First-principles data

Ta4N5 (I4/m) by DFT (r2SCAN) => smallest principal value of the phonon-limited resistivity tensor at room temperature 47.41 μΩ cm, electrical resistivity anisotropy ratio (max/min) 2.41, ρ<sub>ph</sub>(77 K) from Ziman's formula with r2SCAN 15.85 μΩ cm, phonon-limited (1/ρ)(dρ/dT) at room temperature from r2SCAN 0.36 % per K, Drude relaxation time at room temperature (r2SCAN) 2.2 fs, Drude plasma frequency calculated with r2SCAN 5.35 eV
calcium nickel copper phosphide CaNiCuP<sub>2</sub> (No. 119) by DFT (r2SCAN) => smallest principal value of the phonon-limited resistivity tensor at room temperature 11.62 μΩ cm, electrical resistivity anisotropy ratio (max/min) 1.28, ρ<sub>ph</sub>(77 K) from Ziman's formula with r2SCAN 1.82 μΩ cm, phonon-limited (1/ρ)(dρ/dT) at room temperature from r2SCAN 0.381 % per K, Drude relaxation time at room temperature (r2SCAN) 19.4 fs, Drude plasma frequency calculated with r2SCAN 4.30 eV
Ca2N (P-3m1) by DFT-PBEsol => smallest principal value of the phonon-limited resistivity tensor at room temperature 6.73 μΩ cm, electrical resistivity anisotropy ratio (max/min) 15.77, phonon contribution to the electrical resistivity at 77 K (Ziman formula) 0.87 μΩ cm, temperature coefficient of the phonon-limited resistivity at room temperature 0.41 % per K, Drude relaxation time at room temperature 66.3 fs, ħω_p (PBEsol) 2.75 eV [experiment: Ca2N (R-3m): plasma energy 2.78 eV (Drude-Lorentz fit to reflectivity)]
Co2NiSi6 (P-3m1) by DFT-PBEsol => smallest principal value of the phonon-limited resistivity tensor at room temperature 7.76 μΩ cm, electrical resistivity anisotropy ratio (max/min) 1.25, phonon contribution to the electrical resistivity at 77 K (Ziman formula) 0.70 μΩ cm, temperature coefficient of the phonon-limited resistivity at room temperature 0.421 % per K, Drude relaxation time at room temperature 18.0 fs, ħω_p (PBEsol) 5.73 eV
zeta-Ta4C3 (R-3m) by DFT-PBEsol => smallest principal value of the phonon-limited resistivity tensor at room temperature 18.37 μΩ cm, electrical resistivity anisotropy ratio (max/min) 1.84, phonon contribution to the electrical resistivity at 77 K (Ziman formula) 2.66 μΩ cm, temperature coefficient of the phonon-limited resistivity at room temperature 0.42 % per K, Drude relaxation time at room temperature 15.7 fs, ħω_p (PBEsol) 3.79 eV
La<sub>2</sub>CF (No. 164) by DFT-PBEsol => smallest principal value of the phonon-limited resistivity tensor at room temperature 106.53 μΩ cm, electrical resistivity anisotropy ratio (max/min) 5.02, phonon contribution to the electrical resistivity at 77 K (Ziman formula) 20.30 μΩ cm, temperature coefficient of the phonon-limited resistivity at room temperature 0.38 % per K, Drude relaxation time at room temperature 7.8 fs, ħω_p (PBEsol) 2.08 eV
yttrium iridium germanide YIr<sub>2</sub>Ge<sub>2</sub> (No. 139) by DFT-PBEsol => smallest principal value of the phonon-limited resistivity tensor at room temperature 15.50 μΩ cm, electrical resistivity anisotropy ratio (max/min) 2.63, resistivity of a square wire of width 8 nm at room temperature 24.4 μΩ cm
zirconium tin carbide MAX phase by DFT-PBEsol => smallest principal value of the phonon-limited resistivity tensor at room temperature 14.62 μΩ cm, electrical resistivity anisotropy ratio (max/min) 1.79, phonon contribution to the electrical resistivity at 77 K (Ziman formula) 2.37 μΩ cm, temperature coefficient of the phonon-limited resistivity at room temperature 0.39 % per K, Drude relaxation time at room temperature 12.8 fs, ħω_p (PBEsol) 4.72 eV
tetragonal germanium phosphide (No. 107) by DFT-PBEsol => smallest principal value of the phonon-limited resistivity tensor at room temperature 3.96 μΩ cm, electrical resistivity anisotropy ratio (max/min) 7.15, phonon contribution to the electrical resistivity at 77 K (Ziman formula) 0.60 μΩ cm, temperature coefficient of the phonon-limited resistivity at room temperature 0.39 % per K, Drude relaxation time at room temperature 13.0 fs, ħω_p (PBEsol) 8.23 eV
intermetallic LiPd (No. 187) by DFT-PBEsol => smallest principal value of the phonon-limited resistivity tensor at room temperature 2.73 μΩ cm, electrical resistivity anisotropy ratio (max/min) 3.52, phonon contribution to the electrical resistivity at 77 K (Ziman formula) 0.54 μΩ cm, temperature coefficient of the phonon-limited resistivity at room temperature 0.37 % per K, Drude relaxation time at room temperature 34.2 fs, ħω_p (PBEsol) 6.32 eV
Li2PdGe2 (I41/amd) by DFT-PBEsol => smallest principal value of the phonon-limited resistivity tensor at room temperature 14.09 μΩ cm, electrical resistivity anisotropy ratio (max/min) 1.50, phonon contribution to the electrical resistivity at 77 K (Ziman formula) 2.65 μΩ cm, temperature coefficient of the phonon-limited resistivity at room temperature 0.36 % per K, Drude relaxation time at room temperature 9.6 fs, ħω_p (PBEsol) 5.67 eV
scandium tin carbide Sc<sub>2</sub>SnC (No. 194) by DFT (r2SCAN) => smallest principal value of the phonon-limited resistivity tensor at room temperature 24.74 μΩ cm, electrical resistivity anisotropy ratio (max/min) 10.06, ρ<sub>ph</sub>(77 K) from Ziman's formula with r2SCAN 6.91 μΩ cm, phonon-limited (1/ρ)(dρ/dT) at room temperature from r2SCAN 0.36 % per K, Drude relaxation time at room temperature (r2SCAN) 6.3 fs, Drude plasma frequency calculated with r2SCAN 4.68 eV
BaAu2H (P-6m2) by DFT-PBEsol => smallest principal value of the phonon-limited resistivity tensor at room temperature 14.26 μΩ cm, electrical resistivity anisotropy ratio (max/min) 8.91, phonon contribution to the electrical resistivity at 77 K (Ziman formula) 4.43 μΩ cm, temperature coefficient of the phonon-limited resistivity at room temperature 0.362 % per K, Drude relaxation time at room temperature 18.9 fs, ħω_p (PBEsol) 3.57 eV
ThPo (Pm-3m) by DFT-PBEsol => smallest principal value of the phonon-limited resistivity tensor at room temperature 8.74 μΩ cm, electrical resistivity anisotropy ratio (max/min) 1.00
yttrium iridium hydride Y<sub>2</sub>IrH<sub>2</sub> (No. 139) by DFT-PBEsol => smallest principal value of the phonon-limited resistivity tensor at room temperature 7.31 μΩ cm, electrical resistivity anisotropy ratio (max/min) 2.19, phonon contribution to the electrical resistivity at 77 K (Ziman formula) 1.52 μΩ cm, temperature coefficient of the phonon-limited resistivity at room temperature 0.382 % per K, Drude relaxation time at room temperature 25.0 fs, ħω_p (PBEsol) 4.69 eV
Zr2OsN2 (I4/mmm) by DFT-PBEsol => smallest principal value of the phonon-limited resistivity tensor at room temperature 39.25 μΩ cm, electrical resistivity anisotropy ratio (max/min) 1.27, phonon contribution to the electrical resistivity at 77 K (Ziman formula) 4.50 μΩ cm, temperature coefficient of the phonon-limited resistivity at room temperature 0.44 % per K, Drude relaxation time at room temperature 7.9 fs, ħω_p (PBEsol) 3.82 eV